According to GGA-PBEsol, NbWMoSi6 (space group Fmm2) (+1.2% biaxial strain in the (001) plane) has a density of states within about 0.2 eV of the Fermi level of 0.294 states/eV per atom, an energy relative to the unstrained cell of 6.261 meV/atom and a mean in-plane stress, positive in tension of 6.086 GPa.
According to r2SCAN meta-GGA, VNbN<sub>2</sub> (space group P3m1, trigonal) (at p = 3 GPa) has a density of states within about 0.2 eV of the Fermi level of 0.473 states/eV per atom and a mean Fermi velocity of 2.827 10⁵ m/s.
At the r2SCAN+rVV10 level, NiSi<sub>2</sub> (space group Fm-3m, cubic) shows a density of states within about 0.2 eV of the Fermi level of 0.271 states/eV per atom and a mean Fermi velocity of 6.708 10⁵ m/s.
At the optB88-vdW level, ordered W<sub>0.5</sub>Mo<sub>0.5</sub>N (space group P-3m1, trigonal) shows a density of states within about 0.2 eV of the Fermi level of 0.465 states/eV per atom and a mean Fermi velocity of 7.002 10⁵ m/s.
According to vdW-DF-cx, Ru<sub>2</sub>NiAl (space group Fm-3m, cubic) (at p = 6 GPa) has a density of states within about 0.2 eV of the Fermi level of 1.095 states/eV per atom and a mean Fermi velocity of 2.791 10⁵ m/s.
According to r2SCAN meta-GGA, CaCdGeSe<sub>3</sub> (space group P-6, hexagonal) has a density of states within about 0.2 eV of the Fermi level of 0.363 states/eV per atom.
According to r2SCAN+SOC, AgIn (space group P-3m1) (+3% biaxial strain in the (0001) plane) (remark: doubtful: the k-mesh, or the interpolation on it, may be too coarse) has a density of states within about 0.2 eV of the Fermi level of 0.336 states/eV per atom and a mean Fermi velocity of 9.935 10⁵ m/s.
At the GGA-PBEsol level, ordered PtGe<sub>0.5</sub>Si<sub>0.5</sub> (space group P2<sub>1</sub>, monoclinic) shows a density of states within about 0.2 eV of the Fermi level of 0.312 states/eV per atom.
According to revPBE+SOC, NbWSi (space group P-62m) has a density of states within about 0.2 eV of the Fermi level of 0.378 states/eV per atom.
According to GGA-PBE, B1 YSb has a density of states within about 0.2 eV of the Fermi level of 0.143 states/eV per atom, a shear modulus (Hill average) of 36.00 GPa, a Young's modulus (Hill average) of 90.22 GPa, an elastic constant C11 of 147.2 GPa, an elastic constant C12 of 17.73 GPa and an elastic constant C44 of 23.78 GPa.
According to GGA-PBEsol, β-Co has a density of states within about 0.2 eV of the Fermi level of 1.119 states/eV per atom, a mean Fermi velocity of 3.872 10⁵ m/s, a spin polarisation near the Fermi level of -73.21 %, a shear modulus (Hill average) of 118.9 GPa, a Young's modulus (Hill average) of 306.0 GPa and an elastic constant C11 of 335.9 GPa. In the lab, it shows a Young's modulus of 199.7 GPa (β (fcc), 298 K) and a C11 of 225 GPa (298 K). In the lab, Co (P63/mmc) shows a shear modulus of 80 GPa (298 K).
At the GGA-PBEsol level, Sr2TiMoO6 (space group No. 87) ((110) in-plane biaxial strain of -1%) shows a density of states within about 0.2 eV of the Fermi level of 0.305 states/eV per atom, a largest spin moment on one atom of 0.000 μB, an energy relative to the unstrained cell of 3.314 meV/atom and a mean in-plane stress, positive in tension of -4.456 GPa.